First-principles data

ordered Cd₀.₅Zn₀.₅S₀.₅Se₀.₅ (P3m1), -2.4% uniaxial strain along [0001], other dimensions held | HSE06@PBE | calculated smallest direct gap 1.678 eV; vs experiment: Cd0.5Zn0.5S0.5Se0.5 (wurtzite, P63mc): band gap 2.43 eV (film, 300 K, optical transmission)
SeTeW, 2D sheet, +2.4% biaxial strain in its plane | HSE06@PBE | calculated smallest direct gap 1.422 eV
In3GaAl2N6 (Cm), +2.4% biaxial strain in the (001) plane | HSE06@PBE | calculated smallest direct gap 1.908 eV
LaScTe3 (P3m1) | GW (G0W0@PBE) | calculated smallest direct gap 2.223 eV
ZrTiO4 (P-4m2), at 5 GPa | GW (G0W0@PBE) | calculated smallest direct gap 3.952 eV; vs experiment: ZrTiO4 (alloy, Pbcn) at ambient pressure: band gap 3.65 eV (diffuse reflectance at room temperature)
SnGe3Se4 (Pm), +2.25% shear strain between [010] and [001] | rev-vdW-DF2 | calculated smallest direct gap 0.794 eV
ordered Cd₀.₅Hg₀.₅S₀.₅Se₀.₅ (P3m1), -0.8% uniaxial strain along [0001] | PBEsol+D3 | calculated smallest direct gap 0.197 eV
KLiSnN2 (P-4m2) | PBE0@PBE | calculated smallest direct gap 2.187 eV
O₈SiTi₃ (P2/m) | DFT-PBEsol | calculated smallest direct gap 1.473 eV
ordered W₀.₅Mo₀.₅S₂, 2D sheet, +3% biaxial strain in its plane | DFT-PBEsol | calculated smallest direct gap 1.510 eV
Ba2HfZrO6 (P4/mmm) | LAK | calculated smallest direct gap 4.259 eV
ordered In₀.₇₅Ga₀.₂₅Se₀.₇₅S₀.₂₅ (P3m1), +1.5% biaxial strain in the (0001) plane | revPBE+D3(BJ) | calculated smallest direct gap 0.264 eV